DFT results

r2SCAN predicts that V5CuOs4 (P4/mmm) has a ΔHf of -0.21 eV atom⁻¹. r2SCAN predicts that Na2SeO4 (Cmcm, orthorhombic) (uniaxial strain ε = +0.75% along [010]) has a conduction-band effective mass of 0.56 m_0. PET-OMat-S (machine-learned potential) gives L12 Ni3Ge (Pm-3m) (on the lattice of Mn3Ge) a polycrystalline longitudinal elastic wave velocity vl of 5.121 km s⁻¹, a transverse sound velocity vt of the polycrystalline aggregate of 2.800 km s⁻¹ and an elastic Debye temperature θD of 403.6 K. LDA predicts that Zr4S5Se2Te (P3m1, trigonal) (under 2 GPa pressure) (remark: doubtful: the average over energy may be far from the value at the Fermi level itself, and can even change the other way) has an average DOS within approximately ±0.4 eV of the Fermi level of 0.486 states/eV per atom. N12 gives scandium titanium nitride (Sc3Ti5N8) (R-3m, rhombohedral) (uniaxial strain ε = +1% along [1-100]) an average DOS within approximately ±0.4 eV of the Fermi level of 0.385 states/eV per atom. HSE06 predicts that chalcopyrite CuGaS2 (I-42d, tetragonal) has an average volume per atom of 18.9 Å³ per atom. In experiments on CuGaS2 (I-42d), the volume is 18.72 Å³/atom (diffraction). PBEsol gives barium scandium bismuth oxide (Ba2ScBiO6) (R-3, rhombohedral) (remark: doubtful: two programs disagree under PBEsol) a hole effective mass (harmonic mean over directions) of 2.320 m_0. TM gives Y4PtAl3 intermetallic (Pmm2, orthorhombic) (biaxial ε∥ = -3%, (010) plane) a calculated Eg of 0.00 eV. r2SCAN gives TaAu2Cu intermetallic (P4/mmm, tetragonal) a calculated Eg of 0.00 eV. MGGAC gives In4Hf2SnO12 (P1) (remark: doubtful) a hole effective mass (harmonic mean over directions) of 2.783 m_0. LDA+U gives manganese selenide (MnSe) (P-3m1, trigonal) (biaxial ε∥ = -1%, (0001) plane) a maximum site-projected spin moment of 4.298 μ_B. PBEsol gives manganese rhodium cobalt germanide (MnRhCoGe) (F-43m, cubic) (uniaxial strain ε = -1% along [111]) an a-axis lattice constant of 5.840 angstrom, a calculated density of 9.652 g cm⁻³, a nearest-neighbor distance averaged over all atoms of 2.502 angstrom, a shortest Ge–X distance (X in the first shell) of 2.497 angstrom, a longest Ge–neighbour distance in the first coordination sphere of 2.539 angstrom and a mean lateral strain ε_lat of 0.286 %. In experiments on MnRhCoGe (LiMgPdSn-type (Y-type) cubic Heusler, F-43m), a = 5.89 Å (300 K, powder XRD). PBEsol gives Fe3Co2Ni7 intermetallic (C2, monoclinic) (biaxial ε∥ = -1%, (001) plane) a net magnetization of 1.27 Bohr magnetons per atom. HSE06 predicts that MgCdTe2 (Amm2) has a calculated Eg of 2.18 eV. LDA predicts that MgZrIn intermetallic (P4/nmm, tetragonal) has a calculated Eg of 0.00 eV. PBE0 gives RbPbBi intermetallic (P6_3mc, hexagonal) ((11-20)-plane biaxial strain: +3%, cell clamped out of plane) a calculated Eg of 0.86 eV.